Task: estimate the PET-OMat-S (machine-learned potential) result for Cd5ZnTe3SSe2 (space group Cm).
Answer: transverse elastic wave velocity in the polycrystal 1.682 km/s and Debye temperature Θ_D from the average sound velocity 178.5 K

Q: What does PET-OMat-S (machine-learned potential) give for V8MoWAl2 (space group I4/mmm)?
A: The transverse elastic wave velocity in the polycrystal is 2.727 km/s and the Debye temperature Θ_D from the average sound velocity is 377.5 K.

In experiments on LaNiC2 (Amm2), the Debye temperature is 450 K (orthorhombic Amm2, ceramic, calorimetric, specific heat).
Task: estimate the r2SCAN meta-GGA result for LaNiC2 (space group Amm2).
Answer: transverse elastic wave velocity in the polycrystal 3.531 km/s and Debye temperature Θ_D from the average sound velocity 485.6 K

Task: estimate the MACE-MPA-0 (machine-learned potential) result for Sr2Ni2In3Sn3 (space group C2).
Answer: transverse elastic wave velocity in the polycrystal 1.825 km/s and Debye temperature Θ_D from the average sound velocity 207.5 K